First-principles data

[r²SCAN] CuMg7O8 (space group P4/mmm, #123) (remark: doubtful: a missing or small moment may come from starting with too little spin, or none): density of states within about 0.4 eV of the Fermi level = 0.140 states/eV per atom
[optPBE-vdW] Zr5Ti3N8 (space group Cmm2), Hf substituting for Zr (site 1 of 4), 1 in 10: density of states within about 0.4 eV of the Fermi level = 0.392 states/eV per atom
[HSE] SnTe2(0001) surface (space group P-3m1, #164), t_film = 22.8 Å: density of states within about 0.2 eV of the Fermi level = 0.453 states/eV per atom
[HSE] alpha-Si3N4 (space group P31c): calculated widest gap near the Fermi level = 6.161 eV, calculated gap between filled and empty levels = 6.161 eV [experiment: optical gap = 5.6 eV (powder, diffuse reflectance edge)]
[HSE] Rh7MoNb8 (space group Cmmm, #65), dopants on mutually distant sites: density of states within about 0.4 eV of the Fermi level = 0.624 states/eV per atom
[GGA-PBEsol] SnSiGe2 (space group P-3m1), (10-10) surface, 10.7 Å film, hydrogen-capped: calculated smallest direct gap = 0.295 eV
[r2SCAN+D3(BJ)] MnS6F2 (space group C2/m, #12), sheet, 2-layer-thick film (remark: not the ground state): net magnetic moment = 0.56 μB per atom
[HSE] MoW6Ta (space group P4/mmm, #123), neutral W_Mo, vs. pure elements, 32 atoms/cell (remark: doubtful: it includes the strain energy of another functional's geometry): formation energy = 0.02 eV
[r2SCAN+D4] CsNaTe (space group P4/nmm), (100) surface, 5.2 Å film: electron affinity = 0.86 eV
[GGA-PBEsol] Al3B4N6As (space group R3m, #160): density of states within about 0.4 eV of the Fermi level = 0.062 states/eV per atom
[GGA-PBEsol] WTaS3Se, neutral Va_S (site 1 of 3) in a sheet, cell size N_atoms = 36: density of states within about 0.4 eV of the Fermi level = 0.502 states/eV per atom
[vdW-DF] AuTi, (100) film, thickness ≈ 14 Å, Cu substituted for the outermost Au: density of states within about 0.2 eV of the Fermi level = 1.096 states/eV per atom, spin polarisation near the Fermi level = 8.80 %, largest spin moment on one atom = 1.266 μB
[MS-PBEl] MoWTi2Te8 (space group P-6m2, #187), neutral Va_Te (site 1 of 4), cell size N_atoms = 48: density of states within about 0.4 eV of the Fermi level = 0.292 states/eV per atom
[GGA-PBEsol] CuNi(001) surface (space group I4_1/amd, #141), t_film = 5.2 Å: mean distance to the nearest neighbour = 2.442 Å, distance between the film's outermost nuclei = 3.505 Å, shortest distance between two atoms = 2.421 Å
[HSE] Ni3Sc3Mg2 (space group P6_3/mcm, #193), Co_Ni, site fraction 1/12: density of states within about 0.4 eV of the Fermi level = 0.612 states/eV per atom
[GGA-PBEsol] BiSc5Se4(010) surface (space group Immm, #71), t_film = 8.3 Å: work function = 3.21 eV
[r²SCAN] TiZrThO6(010) surface (space group Cm, #8), t_film = 7.8 Å: surface energy = 1.04 J/m²
[r²SCAN] Ni2Pd3Fe3Mn2(110) surface (space group P4mm, #99), t_film = 7.6 Å (remark: not the ground state): work function = 4.42 eV
[GGA-PBEsol] Sn2Ni3Zr2(11-20) surface (space group R3m, #160), t_film = 8.7 Å: work function = 4.15 eV
[HSE] TaNb2Co9, (0001) film, about 12 Å thick (on the ordered crystal's own axes), with Ir for the outermost Co: calculated band gap = 0.00 eV
[r²SCAN] TaHf2Ca3N6(100) surface (space group C2/m, #12), t_film = 20.8 Å: mean distance to the nearest neighbour = 2.223 Å, distance between the film's outermost nuclei = 18.80 Å, shortest distance between two atoms = 2.067 Å
[HISS+SOC] Sn2Pb3S2Te3(010) surface (space group Cm, #8), t_film = 8.7 Å: electron affinity = 3.83 eV
[GGA-PBEsol] GaAgBaGe2(100) surface (space group I-4m2, #119), t_film = 9.2 Å: density of states within about 0.2 eV of the Fermi level = 0.425 states/eV per atom
[LDA] CuZr6As2(10-10) surface (space group P-62m, #189), t_film = 12.8 Å: work function = 3.90 eV